Computed values

r²SCAN predicts that rhombohedral Cu3Si2 [R-3m] (+3.38% shear, axes [0001] and [1-100]) (remark: without LO-TO splitting) has an ω_max(Γ) of 344 cm⁻¹.

PBEsol predicts that Sr6Bi3IBr2 [C2/m] (+3% biaxial strain in the (001) plane) (remark: without LO-TO splitting) has an ω_max(Γ) of 127 cm⁻¹.

LDA predicts that rhombohedral In2SnS [R-3m] (remark: without LO-TO splitting) has an ω_max(Γ) of 145 cm⁻¹.

r²SCAN predicts that tetragonal AgInI4 [I-4] (at 3 GPa) (remark: without LO-TO splitting) has an ω_max(Γ) of 188 cm⁻¹.

PBEsol predicts that tetragonal Cd3Hg2S5 [I-4m2] (remark: without LO-TO splitting) has an ω_max(Γ) of 284 cm⁻¹.

r²SCAN predicts that trigonal Hg3SSeTe [P3m1] (remark: without LO-TO splitting) has an ω_max(Γ) of 242 cm⁻¹.

HSE06 predicts that trigonal NiCu3Mg2 [P-3m1] (remark: without LO-TO splitting) has an ω_max(Γ) of 263 cm⁻¹.

PBEsol gives stannite Cu2CdSnS4 [I-42m] (+3.6% uniaxial strain along [100], other dimensions held) (remark: without LO-TO splitting) an ω_max(Γ) of 322 cm⁻¹.

PET-MAD-S 1.6 (machine-learned potential) gives rhombohedral Cs2K2CdP2 [R-3m] (remark: without LO-TO splitting) an ω_max(Γ) of 342 cm⁻¹.

PBEsol predicts that orthorhombic V3Ru [Immm] (in the Nb3Ru lattice) (remark: without LO-TO splitting) has an ω_max(Γ) of 227 cm⁻¹.

r²SCAN predicts that LiNbO3-type ZnTiO3 (-4.5% [0001] uniaxial strain, lateral dimensions fixed) (remark: without LO-TO splitting) has an ω_max(Γ) of 814 cm⁻¹.

r²SCAN predicts that rhombohedral CsAuF6 [R-3] ((10-10)-plane biaxial strain: -2%) (remark: without LO-TO splitting) has an ω_max(Γ) of 625 cm⁻¹. In experiments on unstrained CsAuF6 (R-3), the highest zone-centre phonon is 640 cm⁻¹ (powder, infrared absorption).

PBEsol gives orthorhombic VMoNbC3 [Imm2] (remark: without LO-TO splitting) an ω_max(Γ) of 662 cm⁻¹.

HSE06 predicts that cubic CdO2 [Pa-3] (remark: without LO-TO splitting) has an ω_max(Γ) of 950 cm⁻¹.

PBEsol gives BaPtZn2Ga [I4mm] (remark: without LO-TO splitting) an ω_max(Γ) of 185 cm⁻¹.

PBEsol predicts that tetragonal CuIn3Sb2Te2 [P-4m2] (-3% [100] uniaxial strain, lateral dimensions fixed) (remark: without LO-TO splitting) has an ω_max(Γ) of 189 cm⁻¹.

PBEsol gives monoclinic Ca2SnGeTe4 [P2/m] (remark: without LO-TO splitting) an ω_max(Γ) of 194 cm⁻¹.

PBEsol gives tetragonal Ca4PTe2Cl [I4/mmm] (remark: without LO-TO splitting) an ω_max(Γ) of 297 cm⁻¹.

PET-OMAD-S (machine-learned potential) predicts that orthorhombic Al2Ga2P2AsSb [Pmm2] (remark: without LO-TO splitting) has an ω_max(Γ) of 406 cm⁻¹.

PET-OMAD-S (machine-learned potential) gives trigonal LaScNi2Sn2 [P-3m1] (at 2 GPa) (remark: without LO-TO splitting) an ω_max(Γ) of 228 cm⁻¹.

r²SCAN gives tetragonal BaRhCoP2 [I-4m2] (remark: without LO-TO splitting) an ω_max(Γ) of 379 cm⁻¹.

r²SCAN gives trigonal InGa2Al3As6 [P3m1] ((0001) biaxial strain, ε_∥ = +4.5%, ε_⊥ = 0) (remark: without LO-TO splitting) an ω_max(Γ) of 358 cm⁻¹.

HSE06 predicts that monoclinic Al4N3P [Pm] ((001)-plane biaxial strain: -1.5%) (remark: without LO-TO splitting) has an ω_max(Γ) of 749 cm⁻¹.

HSE06 gives tetragonal LaFe2C2 [I4/mmm] ((001)-plane biaxial strain: +4.5%) (remark: without LO-TO splitting) an ω_max(Γ) of 575 cm⁻¹.

MACE-MPA-0 (machine-learned potential) predicts that rhombohedral PdAu2Zn2 [R-3m] ((0001)-plane biaxial strain: -0.5%) (remark: without LO-TO splitting) has an ω_max(Γ) of 159 cm⁻¹.

HSE06 predicts that tetragonal Ta2Ti2GeSi [P4mm] (in the Zr2Ti2GeSi lattice) (remark: without LO-TO splitting) has an ω_max(Γ) of 366 cm⁻¹.

PBEsol gives trigonal CsSrBiBr6 [P312] ((11-20)-plane biaxial strain: +0.8%) (remark: without LO-TO splitting) an ω_max(Γ) of 160 cm⁻¹.

PBEsol gives β-cristobalite SiO2 [I-42d] (+1% strain applied along the [110] axis) (remark: without LO-TO splitting) an ω_max(Γ) of 1114 cm⁻¹. In experiments on unstrained SiO2 (rutile (stishovite), P42/mnm), the highest zone-centre phonon is 967 cm⁻¹ (Raman scattering).

PBEsol gives orthorhombic BeZnS2 [Pmc21] (remark: without LO-TO splitting) an ω_max(Γ) of 582 cm⁻¹.

PET-OMat-S (machine-learned potential) predicts that orthorhombic Mn5Si [Cmmm] (at 8 GPa) (remark: without LO-TO splitting) has an ω_max(Γ) of 398 cm⁻¹.

PBEsol gives IrPdGe4 [P4/mmm] (on the lattice of IrNiGe4) (remark: without LO-TO splitting) an ω_max(Γ) of 252 cm⁻¹.

r²SCAN+D4 gives SrCu2O2 [I41/amd] (remark: without LO-TO splitting) an ω_max(Γ) of 614 cm⁻¹.